Ce4GaSbS9 (Aea2): theory against experiment

Volume. Experiment gives 23.84 Å³/atom (293 K, diffraction). Calculations give 24.19 Å³/atom with r2SCAN.